DFT results

Formula; Space group; Case; Method; Remark; Work function [eV]; lab value
iron(II) selenide (FeSe); -; P substituting for Se in a sheet, dopant: P, 25%; DFT (LDA); doubtful; 4.73; -
TiNbCN(11-20); R3m; 4.6 Å slab; DFT-PBEsol; -; 3.88; -
PtNiSi2(100); Pmn2_1; 7.0 Å slab; DFT-r2SCAN; -; 4.92; -
TaMoCo2(110); Pmmm; 6.5 Å slab; DFT-r2SCAN; -; 4.85; -
beta-lithium aluminide(110); Fd-3m; 11.2 Å slab; DFT-PBE; -; 4.03; -
WTiO4(100); Pmma; 3.9 Å slab; DFT-r2SCAN; -; 4.42; -
ordered Ge0.5SiSn0.5C(100); Imm2; 9.3 Å slab; rev-vdW-DF2; -; 4.50; -
Hf; Fm-3m; (110) surface, 4.7 Å film; DFT-PBE; -; 2.85; Hf (P63/mmc): work function 3.9 eV (commercially pure, 0.2-3% Zr)
trigonal tellurium(10-11); P3_121; 11.6 Å slab; PBE+D3(BJ); -; 5.15; Te (P3121): work function 5 eV (photoelectric)
carbon (C); Fmmm; 2D sheet, number of layers: 1; rSCAN; -; 4.33; C (graphene, P63/mmc): work function 4.6 eV (monolayer)
lithium-intercalated graphite (LiC6); -; (10-10) facet, 11.2 Å slab; DFT-PBEsol; -; 5.53; -
HfZrS2Te2; -; sheet; DFT-HSE06; doubtful: the step to a band edge, which was taken from another method's bands, may not hold here; 4.97; -
ordered Mg0.75Cd0.25; -; slab cut parallel to the (111) plane, around 8 angstroms thick, outermost cadmium swapped out for bismuth; PBE+D3; -; 3.82; -
MgBi; -; slab cut parallel to the (11-20) plane, around 9 angstroms thick, outermost magnesium swapped out for zinc; DFT-PBEsol; -; 3.98; -
MoPtNi(100); Imm2; 5.4 Å slab; DFT-PBEsol; -; 4.86; -
WC-type niobium mononitride(11-20); -; 14.8 Å slab; DFT (LDA); -; 3.92; NbN (phase not stated): work function 3.92 eV
TiSnSe4; -; Sb substituting for Sn in a sheet, 16.7% Sb; DFT-PBEsol; -; 5.69; -
orthorhombic platinum silicide(001); Pnma; 12.0 Å slab; DFT-PBE; -; 4.70; PtSi (Pnma): work function 4.97 eV
PdTa2S3Se3; Cm; 2D sheet, number of layers: 1; PBE+D3(BJ); doubtful; 5.23; -
Nb2Mo3(001); C2/m; 13.7 Å slab; DFT-PBEsol; -; 3.83; -
niobium phosphide (NbP); I4_1md; (110) facet, 5.9 Å slab; DFT-r2SCAN; -; 3.78; -
lanthanum dicarbide (LaC2); -; slab cut parallel to the (001) plane, around 13 angstroms thick, outermost carbon swapped out for silicon; DFT-PBEsol; -; 5.09; -
ordered InP0.5Sb0.5(11-20); R-3m; 5.9 Å slab; DFT-PBEsol; -; 4.16; -
ordered NiGe0.5Si0.5; -; slab cut parallel to the (100) plane, around 9 angstroms thick, outermost germanium swapped out for palladium; DFT (LDA); -; 5.10; -